PBEsol+U+SOC run on monoclinic MgCu₂SiSSe₃ (Cm, No. 8), at the lattice parameters of Cu₂MnSiSSe₃ finished: calculated direct gap Eg,dir = 1.415 eV
GW (G₀W₀@r2SCAN) run on C3H6MoN2O6 (P21/m), at 1.5 GPa finished: calculated direct gap Eg,dir = 5.458 eV
PBEsol+D3(BJ) run on C4O2Se4 (P21/c), at 3 GPa finished: calculated direct gap Eg,dir = 2.324 eV
HSE06 run on monoclinic Mg₂Ba₂Sb₃ (C2/m, No. 12), [001] axis strained uniaxially by -0.5% finished: calculated direct gap Eg,dir = 0.815 eV, elastic strain energy = 0.183 meV per atom, uniaxial tensile stress (negative in compression) = -0.320 GPa
r2SCAN+D3(BJ) run on cubic SiBr₄ (I4̄3m, No. 217) finished: calculated direct gap Eg,dir = 4.583 eV
HSE06 run on AgAlO2 (Pna21), +0.5% uniaxial strain along [010] finished: calculated direct gap Eg,dir = 2.659 eV, median optical excitation energy = 10.03 eV
revTPSS run on epsilon-Bi₂O₃, uniaxial [100] strain of +2%, laterally clamped finished: calculated direct gap Eg,dir = 2.325 eV [observed: unstrained Bi2O3 (β, tetragonal, P-421c): band gap = 2.58 eV]
r2SCAN+D3(BJ) run on monoclinic Bi₂Sb₂STe₅ (P2/m, No. 10), (001) biaxial strain, ε = +0.5% finished: calculated direct gap Eg,dir = 0.351 eV
GAM run on orthorhombic Sn₂HfSiO₈ (Pmmn, No. 59) finished: calculated direct gap Eg,dir = 2.074 eV
LDA run on AgNa2Cl3 (P-3m1), on the lattice of KNa2Cl3 finished: calculated direct gap Eg,dir = 2.377 eV
revTPSS run on Ba2In2O5 (Ima2) finished: calculated direct gap Eg,dir = 1.014 eV [observed: optical gap = 2.94 eV (at an unstated temperature, by diffuse reflectance spectroscopy, on a polycrystal)]
HSE06 run on orthorhombic HgZn₂S₂Te (Imm2, No. 44) finished: calculated direct gap Eg,dir = 1.108 eV
HSE12 run on Ba2SiOSe3 (P21/m) finished: calculated direct gap Eg,dir = 3.729 eV
GFN1-xTB (tight binding) run on Ge-III, +3% (100) biaxial strain, out-of-plane dimension fixed finished: calculated direct gap Eg,dir = 0.327 eV
HSEsol run on Ru4Si3Ge3 (C222) finished: calculated direct gap Eg,dir = 0.820 eV
GFN1-xTB (tight binding) run on W3MoS8 (Imm2), -1% biaxial strain in the (010) plane (remark: doubtful: it relaxed to a cell whose proportions differ from the given one's by over 8%) finished: calculated direct gap Eg,dir = 1.739 eV [observed: Mo0.25W0.75S2 (alloy, P63/mmc): optical gap = 1.9 eV (1 layer, reflectance contrast at room temperature)]
vdW-DF2 run on In4Se5S3 (Cm), Cm order with 40% unlike pairs (remark: doubtful: the gap is so narrow that the bands may be crossed or inverted) finished: calculated direct gap Eg,dir = 0.151 eV
PBE0 run on Zn3Ga3Si2TaO14 (P321), on the lattice of Zn3Al3Si2TaO14 finished: calculated direct gap Eg,dir = 5.736 eV
r2SCAN run on monoclinic InSc₃N₄ (C2/c, No. 15), (001) biaxial strain, ε = -1.5% finished: calculated direct gap Eg,dir = 1.470 eV
r2SCAN run on GaBP2 (P3m1), -0.8% biaxial strain in the (11-20) plane finished: calculated direct gap Eg,dir = 0.686 eV
LDA run on Sb4S3Se2Te (P3m1), +0.75% uniaxial strain along [1-100] finished: calculated direct gap Eg,dir = 0.476 eV
HSE06 run on Sn2ZnCdTe4 (P3m1), +1% biaxial strain in the (0001) plane finished: calculated direct gap Eg,dir = 0.666 eV
r2SCAN0 run on monoclinic Al₂Se₃S₂ (Cm, No. 8), [010] axis strained uniaxially by -1% finished: calculated direct gap Eg,dir = 3.839 eV
B3LYP+SOC run on orthorhombic AlGa₆PSb₆ (Imm2, No. 44), (001) biaxial strain, ε = -3% finished: calculated direct gap Eg,dir = 1.079 eV
evGW0@r2SCAN run on Bi3SbSe2Te4 (Pm), +1% biaxial strain in the (010) plane finished: calculated direct gap Eg,dir = 0.635 eV
PBEsol run on Sc3InS6 (Cmc21) finished: calculated direct gap Eg,dir = 1.489 eV
HSE06 run on trigonal LuY₃La₂O₉ (P3m1, No. 156) finished: calculated direct gap Eg,dir = 5.560 eV
revTPSS run on orthorhombic RhAsS (Pmn2₁, No. 31) finished: calculated direct gap Eg,dir = 1.056 eV
HSE06 run on monoclinic CdLi₂GeS₃Te (Cm, No. 8) finished: calculated direct gap Eg,dir = 2.489 eV
LDA run on triclinic C₇H₉NO₂S (P1, No. 1) finished: calculated direct gap Eg,dir = 3.943 eV
HISS run on NiAs-type BeSe, at 8 GPa finished: calculated direct gap Eg,dir = 3.857 eV, orientationally averaged effective hole mass (harmonic average) = 0.370 m_0 [observed: BeSe (zincblende, F-43m) at ambient pressure: smallest direct gap = 5.5 eV (direct gap at zone centre)]
TASK run on orthorhombic CBr₄N₂S₃ (Pna2₁, No. 33), at 3 GPa finished: calculated direct gap Eg,dir = 1.589 eV